Calculations on ZrAl3 (No. 166) with PET-OMAD-S (machine-learned potential) yield an elastic constant C44 of 52.96 GPa, a highest zone-centre vibration of the computed cell of 320.2 cm⁻¹, a Poisson's ratio (Hill average) of 0.246, a longitudinal speed of sound in a polycrystal of 6.397 km/s, a transverse speed of sound in a polycrystal of 3.713 km/s and an elastic Debye temperature of 478.2 K. When ZrAl3 (I4/mmm) is measured, the Poisson's ratio is 0.19 (single crystal) and the Debye temperature is 575 K (from elastic constants, from measured room-temperature elastic constants).